{"compound": "AuCuS", "space_group": "Cmcm, no. 63", "method": "r2SCAN+D3(BJ)", "remark": "doubtful: the gap is so narrow that the bands may be crossed or inverted", "computed smallest direct gap [eV]": 0.478}
{"compound": "ordered Hg0.8Zn0.2S0.4Te0.6", "space_group": "R3m, no. 160", "method": "PBE0", "computed smallest direct gap [eV]": 0.455}
{"compound": "MgGeAs2O8", "space_group": "C2/m", "method": "DFT-HSE06", "computed smallest direct gap [eV]": 3.982}
{"compound": "NaScSTe", "space_group": "Cc, no. 9", "method": "DFT-r2SCAN", "computed smallest direct gap [eV]": 2.100}
{"compound": "K3P", "space_group": "P6_3/mmc, no. 194", "method": "DFT-HSE06", "computed smallest direct gap [eV]": 0.891}
{"compound": "ordered AgGaS1.5Se0.5", "space_group": "C2, no. 5", "method": "HISS", "computed smallest direct gap [eV]": 2.635}
{"compound": "Pb4CdSnS6", "space_group": "P-3m1, no. 164", "method": "DFT-HSE06", "computed smallest direct gap [eV]": 0.766}
{"compound": "AgTlSe", "space_group": "Pnma, no. 62", "system": "-1.6% (010) biaxial strain", "method": "DFT-HSE06", "computed smallest direct gap [eV]": 1.178, "strain energy E_s [meV atom⁻¹]": 1.833, "⟨σ_∥⟩ (tension positive) [GPa]": -0.752}
{"compound": "AcBr2I", "space_group": "Cmcm, no. 63", "method": "DD-r2SCANH", "computed smallest direct gap [eV]": 4.741}
{"compound": "Ba2Ag5LaSe5S", "space_group": "Cm, no. 8", "method": "DD-RSH-CAM+SOC", "computed smallest direct gap [eV]": 2.437}
{"compound": "MgZn2O3", "space_group": "Pmn2_1, no. 31", "method": "DFT-HSE06", "computed smallest direct gap [eV]": 2.968, "expt.": "MgZn2O3 (alloy, P63mc): band gap = 3.99 eV (film, optical transmission)"}
{"compound": "BaAl2O4", "space_group": "Ama2, no. 40", "system": "+2% (001) biaxial strain", "method": "DD-RSH-CAM", "computed smallest direct gap [eV]": 7.724, "expt.": "unstrained BaAl2O4 (P63): band gap = 5.8 eV (approximate)"}
{"compound": "AlInWO6", "space_group": "P312, no. 149", "system": "+1% (10-10) biaxial strain", "method": "DFT-PBEsol", "computed smallest direct gap [eV]": 2.480}
{"compound": "ordered BaS0.5Te0.5", "space_group": "P4/mmm, no. 123", "method": "DFT-PBEsol", "computed smallest direct gap [eV]": 1.532}
{"compound": "ordered AgAlS0.5Se1.5", "space_group": "C2, no. 5", "system": "uniaxially strained by +3.6% along [100]", "method": "DFT (LDA)", "computed smallest direct gap [eV]": 1.170}
{"compound": "ordered K0.5Na0.5CaClBr2", "space_group": "Amm2, no. 38", "method": "DFT (LDA)", "computed smallest direct gap [eV]": 4.089}
{"compound": "ordered Cs0.5Rb0.5ZnP", "space_group": "P-3m1, no. 164", "method": "GW (G0W0@r2SCAN)", "computed smallest direct gap [eV]": 1.554}
{"compound": "orthorhombic Cd2SnO4", "system": "uniaxially strained by +0.75% along [001]", "method": "GW (G0W0@HSE06)", "computed smallest direct gap [eV]": 2.184}
{"compound": "MgSc2HfO6", "space_group": "R3, no. 146", "method": "DFT-HSE06", "computed smallest direct gap [eV]": 6.487}
{"compound": "TeAsI", "space_group": "P63mc", "method": "HSE06+D3", "computed smallest direct gap [eV]": 1.609}
{"compound": "Ag2ScBO4", "space_group": "I-4, no. 82", "system": "[100]–[001] shear strain: +3.6%", "method": "DFT-r2SCAN", "computed smallest direct gap [eV]": 1.778}
{"compound": "Zr2N2Se", "space_group": "P6_3/mmc, no. 194", "system": "+1% (0001) biaxial strain", "method": "DFT-r2SCAN", "computed smallest direct gap [eV]": 1.801}
{"compound": "HfNF", "space_group": "R-3m, no. 166", "method": "LDA (VWN)", "computed smallest direct gap [eV]": 2.381}
{"compound": "BaPb2N2", "space_group": "P-3m1, no. 164", "method": "WC", "computed smallest direct gap [eV]": 0.302}